First-principles data

We ran PBEsol on ZrNb$_3$Si$_4$ (space group Pmmm, #47) and found that its atomic volume is 15.9 Å³/atom.
When GdEuReC2 (space group Pnma) is calculated with PBE+U, the atomic volume is 18.5 Å³/atom.
When Pt$_2$CuAl (space group P4/mmm, #123) (biaxially strained by -1% in the (100) plane) is calculated with PBE, the atomic volume is 14.0 Å³/atom.
We ran r2SCAN on NaAgSe (space group P4/nmm) and found that its atomic volume is 21.6 Å³/atom.
We ran rev-vdW-DF2 on SnWTe4 (space group P-6m2) (-3% biaxial strain in the (0001) plane) and found that its atomic volume is 27.2 Å³/atom.
When Hg$_2$SSe (space group P$\bar{4}$m2, #115) (biaxially strained by +0.5% in the (001) plane) is calculated with PBEsol+D3, the atomic volume is 25.9 Å³/atom.
When α-CsPbI3 (space group Pm-3m) is calculated with PBEsol, the atomic volume is 49.1 Å³/atom. When CsPbI3 (Pnma) is measured, the volume is 44.39 Å³/atom (293 K, diffraction).
We ran WC on ZrNbCN (space group P4/mmm, #123) ([001] axis strained uniaxially by -1.5%) and found that its atomic volume is 11.4 Å³/atom.
We ran r2SCAN+rVV10 on K$_2$ClBr (space group R$\bar{3}$m, #166) (biaxially strained by -3% in the (0001) plane) and found that its atomic volume is 31.7 Å³/atom.
When Co$_3$Zn$_2$ (space group R$\bar{3}$m, #166) (treated as non-magnetic) is calculated with PBE, the atomic volume is 11.6 Å³/atom.
When AgCu2Ni (space group F-43m) is calculated with PBE, the atomic volume is 13.2 Å³/atom.
We ran PET-OMat-S (machine-learned potential) on Sn$_2$CGe (space group Pm, #6) and found that its atomic volume is 20.2 Å³/atom.